compound	space group	case	theory	remark	formation energy [eV per atom]	experiment
monoclinic Rb6Fe2O5	Cm	-	r2SCAN	-	-1.4	-
Mg2Zr2Pt3	R-3m	-	r2SCAN	-	-1.0	-
cubic Ca2HfFeO6	Fm-3m	-	rMS-RPBEl	-	-2.5	-
orthorhombic ZrTa2Ti3Sn3	Amm2	-	r2SCAN+SOC	-	-0.2	-
tetragonal WCo4Ti5	P4/mmm	-	MS-PBEl	doubtful: it includes the strain energy of another functional's geometry	-0.3	-
Sc4AuAg2In	R-3m	-	r2SCAN+SOC	-	-0.5	-
monoclinic C26H12Cl4GaTe14	P21/m	-	rVV10	-	0.2	-
Ni8Ge	I4/mmm	-	r2SCAN	-	-0.1	-
tetragonal MgY2Pd3	P4/mmm	-	PET-OMat-S (machine-learned potential)	-	-0.8	-
trigonal diboron trisulfide	P3121	-	r2SCAN	-	-0.4	B2S3 (phase not stated): formation enthalpy -252 kJ/mol (298 K)
orthorhombic Sn3Si6C	Imm2	-	r2SCAN	-	0.4	-
tetragonal W2Ta3Ni	P4/mmm	-	PET-OMat-S (machine-learned potential)	-	0.1	-
rhombohedral Pt2Cu2Al	R-3m	-	AM05	doubtful: it includes the strain energy of another functional's geometry	-0.1	-
trigonal ordered W0.75Mo0.25Se0.5Te1.5	P3m1	-	PBEsol	doubtful: it includes the strain energy of another functional's geometry	-0.2	-
triclinic C10H6Br2AgI4N2	P-1	-	PBEsol+D3(BJ)	doubtful: it includes the strain energy of another functional's geometry	0.0	-
orthorhombic MnFe2Si3	Cmmm	-	PBEsol	-	-0.4	-
trigonal Cd3Ag2Zn2P4	P-3m1	-	PET-OMat-S (machine-learned potential)	-	0.1	-
cubic HfCo2Sn	Pm-3m	-	r2SCAN	doubtful: it includes the strain energy of another functional's geometry	-0.3	-
triclinic InHSe	P-1	-	RPA@r2SCAN	doubtful: it includes the strain energy of another functional's geometry	-0.4	-
rhombohedral TaHf2C2	R-3m	-	PBEsol	-	-0.8	-
trigonal NbVSSe3	P3m1	-	TM	doubtful: it includes the strain energy of another functional's geometry	-0.9	-
rhombohedral Sc4LiCu2Zn	R-3m	-	r2SCAN	-	-0.2	-
HfSeTe	I212121	-	vdW-DF3-opt1	-	-0.7	-
tetragonal ordered NbVSi2As1.5P0.5	I4mm	-	MS1	-	-0.5	-
americium(III) oxychloride	-	freestanding sheet	PBEsol	-	-2.7	-
HfCr3C2N2	R-3m	-	PET-OMat-S (machine-learned potential)	not the ground state	-0.4	-
trigonal Ti3MoSi2	P-3m1	-	RPA@r2SCAN	-	-0.5	-
monoclinic ordered Li2HfSe2.5S0.5	Pm	-	PBEsol	-	-1.3	-
SnSeTe	-	sheet	LDA	-	-0.2	-
orthorhombic Rb2MgIBr3	Immm	-	HSE06	-	-1.7	-
monoclinic SbGa3Se4Te2	Cm	-	PBEsol	-	-0.3	-
rhombohedral AuSn	R-3m	-	PBEsol	-	-0.2	AuSn (P63/mmc): formation enthalpy -30.8 kJ/mol (solution calorimetry)